First-principles data

According to PBEsol, KSeO₄ (No. 2) has a computed energy band gap of 3.2 eV. At the HISS+SOC level, SnV₃Ge₅ (No. 5) shows a computed energy band gap of 0.0 eV. According to rVV10, C₅H₆N₂O₅ (No. 2) ((001)-plane biaxial strain: +2.4%, cell clamped out of plane) has a computed energy band gap of 2.5 eV. According to HSE06, VNa₂S₂F (No. 12) (under +2.25% shear between [010] and [100]) (remark: doubtful) has a computed energy band gap of 1.7 eV. According to HSE06, Cu3SbTe4 (Fmm2) (I-4 order) has a computed energy band gap of 0.0 eV. As measured, SrGeOSe2 (P212121) has a band gap of 3.16 eV (orthorhombic). At the CAM-B3LYP level, SrGeOSe₂ (No. 19) shows a computed energy band gap of 6.2 eV. According to r²SCAN+rVV10, ordered TiSi₀.₇₅Ge₀.₂₅ (No. 10) (+4.5% axial strain along [100] at fixed cross-section) has a computed energy band gap of 0.0 eV. When unstrained GeS2 (phase not stated) is measured, the band gap is 3.4 eV. According to HSE06+D3, GeS₂ (No. 137) (+3% axial strain along [001] at fixed cross-section) has a computed energy band gap of 2.4 eV. According to PBEsol, NbS (No. 187) (+2% isotropic strain within the (101̄0) plane) has a computed energy band gap of 0.0 eV. At the HSE12s level, Cu₇W (No. 225) (lattice parameters set to WCo₇ values) shows a computed energy band gap of 0.0 eV. At the HSE06 level, ZnHg₂Pb₂Te₅ (No. 119) shows a computed energy band gap of 1.0 eV. At the HSE03 level, Ca2ScAgS4 (P2/m) (+2.4% uniaxial strain along [100]) shows a computed energy band gap of 1.3 eV. According to MS2, GaBiO₃ (No. 99) has a computed energy band gap of 1.9 eV. According to r2SCAN, GaIn₂Zr₃ (No. 123) (-2.25% axial strain along [100] at fixed cross-section) has a computed energy band gap of 0.0 eV. Experiment gives unstrained ZnSiP2 (chalcopyrite, I-42d) a band gap of 2.1 eV. According to revPBE0, chalcopyrite ZnSiP₂ ((110)-plane biaxial strain: -2.4%, cell clamped out of plane) has a computed energy band gap of 2.5 eV. Experimentally, TaNO (P21/c) at ambient pressure has a band gap of 2.4 eV. According to HSE06, β-TaNO (No. 14) (pressurized to 15 GPa) has a computed energy band gap of 3.1 eV. According to HSE06, Nb₂SrBa₃O₉ (No. 164) (under +4.5% shear between [0001] and [112̄0]) has a computed energy band gap of 4.4 eV. At the AM05 level, Al₂SSe₂ (No. 109) (pressurized to 2 GPa) shows a computed energy band gap of 2.6 eV. According to HSE06, Al2BAs3 (Imm2) has a computed energy band gap of 1.4 eV. According to LAK, HfNb2P (Cmcm) has a computed energy band gap of 0.0 eV. According to HSE06, MnNi₂ (No. 164) (remark: not the ground state) has a computed energy band gap of 0.0 eV. According to GW (G₀W₀@PBE), Ca3Ga2O6 (I4/mmm) (+2% uniaxial strain along [100], other dimensions held) has a computed energy band gap of 2.9 eV. According to PBEsol, GaCrBr₂F (No. 123) (spins antiparallel between neighbouring (110) planes) has a computed energy band gap of 0.0 eV. According to vdW-DF-cx, NaIrS2 (P-3m1) has a computed energy band gap of 1.1 eV. At the HSE06 level, CaAgBi (P-6m2) shows a computed energy band gap of 0.0 eV. Experiment gives TaYO4 (phase not stated) an optical gap of 5.0 eV (luminescence excitation spectrum). At the optPBE-vdW level, TaYO₄ (No. 36) shows a computed energy band gap of 3.5 eV. According to BEEF-vdW, NiVGe (No. 187) has a computed energy band gap of 0.0 eV. According to PBEsol, RaSr4O5 (C2/m) has a computed energy band gap of 2.8 eV. According to PBEsol, Zn₂SrBaCl₈ (No. 82) has a computed energy band gap of 4.4 eV. According to TASK, C₄H₁₀Se (No. 1) (+1% isotropic strain within the (010) plane) has a computed energy band gap of 5.1 eV. According to HSE06, CuAg₂AsS₄ (No. 40) has a computed energy band gap of 0.0 eV. As measured, unstrained SnZnP14 (Pnma) has a band gap of 1.6 eV. At the r²SCAN0 level, SnZnP₁₄ (No. 62) (uniaxial strain ε = +3% along [010]) shows a computed energy band gap of 2.7 eV.